SevenNet-0 (machine-learned potential) run on TiBr2, sheet, +1.2% uniaxial strain along a shortest lattice vector finished: strain energy = 0.660 meV per atom, uniaxial membrane stress (negative in compression) = 0.461 N/m
SevenNet-l3i5 (machine-learned potential) run on C4 Ta3 Zr1 in R-3m, rhombohedral finished: mean atomic volume = 12 Å³ per atom
PBE+D3(BJ) run on Mo3 Re1 S8 in Imm2, orthorhombic finished: mean density of states in a window of roughly ±0.4 eV centred on EF = 0.241 states/eV per atom
PBEsol run on Cd1 Ga2 S4 in Fd-3m, cubic, uniaxially strained by -2.4% along [001] finished: calculated bandgap energy = 1.4 eV [experimental value: unstrained Cd1 Ga2 S4 (I-4): band gap = 3.44 eV (single crystal, photoelectric measurements)]
PBE run on ordered Ta0.5Nb0.5P in P-6m2, hexagonal finished: mean density of states in a window of roughly ±0.2 eV centred on EF = 0.593 states/eV per atom, average Fermi velocity = 3.532 10⁵ m/s
LDA run on C54 TiSi2, -2% biaxial strain parallel to (001) finished: longest Ti bond length in the first coordination shell = 2.682 angstrom, out-of-plane strain normal to (001) = 0.551 %
LDA (VWN) run on Fe1 Nb1 S4 in P-6m2, hexagonal, in the ferromagnetic phase finished: mean density of states in a window of roughly ±0.2 eV centred on EF = 0.696 states/eV per atom, electron spin polarization in an energy window around EF = -13.03 %, max. atomic spin moment ms = 1.355 μ_B
r2SCAN run on hexagonal close-packed Re finished: mean atomic volume = 15 Å³ per atom [experimental value: volume = 14.71 Å³/atom (diffraction)]